DFT results

- MgZn3S4 (P-43m), -4.5% biaxial strain in the (001) plane: M06-HF computed minimum direct band gap 8.451 eV [experiment: Zn0.75Mg0.25S (alloy, P63mc): band gap = 3.95 eV (film, 300 K, optical transmission)]
- hexagonal Mg3BN3, (10-10) plane strained biaxially by +1.6%, remaining dimensions unchanged: hybrid DFT (HSE06) computed minimum direct band gap 2.562 eV, strain energy Es 5.028 meV/atom, average in-plane normal stress (+ tensile, − compressive) 3.946 GPa
- Ga5P3As2 (Cm), under an applied pressure of 3 GPa: hybrid DFT (HSE06) computed minimum direct band gap 2.508 eV [experiment: GaP0.6As0.4 (alloy, F-43m): smallest direct gap = 2.16 eV (polycrystal, 1e+17 carriers per cm³, 300 K, electroreflectance)]
- Li2O (Pnma), -0.5% uniaxial strain along [010]: AM05 computed minimum direct band gap 5.782 eV
- CaCdO2 (Pnma): DFT (r2SCAN) computed minimum direct band gap 1.301 eV [experiment: Cd0.5Ca0.5O (alloy, Fm-3m): optical gap = 2.83 eV]
- SnBrI3 (P21), at 3 GPa: r²SCAN+D3(BJ) (remark: doubtful) computed minimum direct band gap 1.724 eV
- K2NaH2F (Cm), biaxially strained by +2.4% in the (001) plane: hybrid DFT (HSE06) computed minimum direct band gap 4.458 eV
- HfSSe (P3m1), -2.4% biaxial strain in the (0001) plane, other dimensions held: HSE06+D3(BJ) computed minimum direct band gap 1.627 eV, strain energy Es 15.28 meV/atom, average in-plane normal stress (+ tensile, − compressive) -4.663 GPa
- SnS (Cmc21): hybrid DFT (HSE06) computed minimum direct band gap 1.570 eV [experiment: SnS (Pnma): smallest direct gap = 1.23 eV (20 K, photoreflectance)]
- Bi2OS2 (P4/nmm), -1.5% biaxial strain in the (110) plane: rSCAN computed minimum direct band gap 1.030 eV [experiment: Bi2OS2 (P4/nmm): optical gap = 0.99 eV (from a Tauc plot that assumes a direct transition, at an unstated temperature, by diffuse reflectance, on a powder)]
- CdI2-type SiS2 (P-3m1): rVV10 computed minimum direct band gap 1.892 eV
- CsRbLi2Zn2O4 (C222), uniaxial strain ∥ [001]: +2%, transverse dimensions constant: r²SCAN+D3(BJ)-ATM computed minimum direct band gap 3.035 eV
- CaMg7O8 (P3m1): GW (G0W0@HSE06) computed minimum direct band gap 6.157 eV
- AlInSi2O7 (C2): hybrid DFT (HSE06) computed minimum direct band gap 5.496 eV
- Ba2TiPdO6 (Fm-3m): DFT (PBEsol) computed minimum direct band gap 0.608 eV
- BeCdGeS3O (P1): hybrid DFT (HSE06) computed minimum direct band gap 3.118 eV
- In5AlSb6 (P-4m2): DFT (r2SCAN) computed minimum direct band gap 0.310 eV
- wurtzite ZnS (P63mc), +3% shear strain between [0001] and [11-20]: DD-PBE0 computed minimum direct band gap 3.438 eV [experiment: unstrained ZnS (2H, P63mc): band gap = 3.91 eV (2 K, gap at Gamma)]
- MgCd2Be2Te5 (I-4m2): vdW-DF3-opt2 computed minimum direct band gap 1.517 eV
- CdZnGeO4 (Imma), at the lattice parameters of CdZnSnO4: GW (G0W0@r²SCAN) computed minimum direct band gap 1.611 eV
- KTaF6 (Fm-3m): DSH computed minimum direct band gap 13.98 eV
- BaCaS2 (P63/mmc): DFT (PBEsol) computed minimum direct band gap 2.512 eV
- NaBC (P63/mmc), biaxially strained by +1.5% in the (0001) plane: r²SCANh computed minimum direct band gap 2.095 eV
- Y2ScInN4 (Cmmm), at 4 GPa: DD-RSH-CAM computed minimum direct band gap 2.063 eV